Formula	Symmetry	Case	Functional	Remark	Result	measured
Sr2Mg2CdAgSn4	C222	-	GGA-PBEsol	-	calculated band gap 0.00 eV	-
Hg4ZnSe4Te	Imm2	-	r²SCAN	-	energy of formation -0.33 eV/atom	-
Zr5CN4	P-6m2	-	SCAN	doubtful: it includes the strain energy of another functional's geometry	energy of formation -1.34 eV/atom	-
BeZn2Te3	P3m1	-	r²SCAN	-	lowest optical phonon at the zone centre (negative if imaginary) 41.85 cm⁻¹	-
ScPt6Al	P4/mmm	-	HSE	-	calculated band gap 0.00 eV	-
ordered Si0.5Ge0.5	Pmma	(010) plane strained biaxially by +1.5%	Tersoff (force field)	-	volume 21.7 Å³/atom	-
TlCdBiCl6	P312	-	HSE	-	calculated band gap 4.43 eV	-
CuGePSe	R3m	with the lattice vectors of CuGePS	LDA	-	calculated band gap 0.00 eV	-
Zr6Cr3NiIr2	Cmmm	-	GGA-PBEsol	-	energy of formation -0.29 eV/atom	-
Ti4GaC2P	P-6m2	-	HSE	without LO-TO splitting	top optical phonon 626 cm-1	-
Ag2Pb2S3	C2/m	-	GGA-PBEsol	-	lowest optical phonon at the zone centre (negative if imaginary) -32.16 cm⁻¹	-
AgPt	P4/mmm	periodic 1/1 multilayer	optB86b-vdW	-	volume 16.1 Å³/atom	-
CaZn3SeTe3	R3m	(0001) plane strained biaxially by +1.6%	HSE	-	calculated band gap 2.16 eV	-
Bi2Se3	P21/m	-	GGA-PBEsol	-	calculated band gap 0.83 eV	Bi2Se3 (quintuple-layer structure, R-3m): band gap 0.3 eV (ARPES)
Ag5Y	P4/mmm	on the lattice of Mg5Y	GGA-PBEsol	-	density of states within about 0.2 eV of the Fermi level 0.554 states/eV per atom; Drude plasma energy (mean over directions) 4.869 eV; Drude plasma energy (in the basal plane) 4.748 eV; Drude plasma energy (along c) 5.100 eV; resistivity times mean free path, ρλ (mean over directions) 14.64 10⁻¹⁶ Ω m²; resistivity times mean free path, ρλ (in the basal plane) 14.97 10⁻¹⁶ Ω m²	-
BaCu2O4	I41/a	-	GGA-PBEsol	-	elastic constant C33 263.2 GPa; elastic constant C44 31.03 GPa; Poisson's ratio (Hill average) 0.372; longitudinal speed of sound in a polycrystal 5.105 km/s; transverse speed of sound in a polycrystal 2.305 km/s; elastic Debye temperature 328.5 K	-
ordered Sr0.25Ca0.75S	Cmmm	-	BEEF-vdW	-	volume 24.9 Å³/atom	-
ordered SnSe0.5S1.5	R-3m	-	r²SCAN	without LO-TO splitting	top optical phonon 312 cm-1	-
Fe2CoGe	P4/mmm	+1% (100) biaxial strain, out-of-plane dimension fixed	HSE	-	calculated band gap 0.00 eV	-
Sc2CoAg	P4/mmm	-	MS-PBEl	doubtful	net moment 0.19 μB/atom	-
La2Fe2O3S2	I4/mmm	-	GGA-PBEsol	-	volume 15.2 Å³/atom	-
MgRuNiAl	F-43m	-	PET-OMat-S (machine-learned potential)	-	lowest optical phonon at the zone centre (negative if imaginary) 186.5 cm⁻¹	-
ordered Hf0.25Ti0.75	Cmcm	-	GGA-PBEsol	-	density of states within about 0.2 eV of the Fermi level 1.133 states/eV per atom	-
MgNbVO2F8	Cm	+3.6% axial strain along [100] at fixed cross-section	r²SCAN+D3(BJ)	without LO-TO splitting	top optical phonon 1121 cm-1	-
stannite-type Cu2CdGeTe4	-	-	TASK	-	calculated band gap 0.36 eV	-
MgWPt2	P4/mmm	-	r²SCAN+D3(BJ)-ATM	-	density of states within about 0.2 eV of the Fermi level 0.480 states/eV per atom	-
chalcostibite CuSbS2	-	(001) plane strained biaxially by -1.5%	GGA-PBEsol	-	volume 19.7 Å³/atom	unstrained CuSbS2 (Pnma): volume 20.69 Å³/atom (diffraction)
HfSbBi	P4/nmm	-	optB88-vdW	-	volume 27.2 Å³/atom	-
KNaLi2Be4P4	C2/m	-	v2-sregTM	-	calculated band gap 1.31 eV	-
KSr3Zn2	P4mm	-	BEEF-vdW	-	volume 41.0 Å³/atom	-
VPt	Pm-3m	with the lattice vectors of VRu	PET-OMat-S (machine-learned potential)	without LO-TO splitting	top optical phonon 169 cm-1	-
YNaSSe	Cmmm	-	r²SCAN-L	-	energy of formation -1.89 eV/atom	-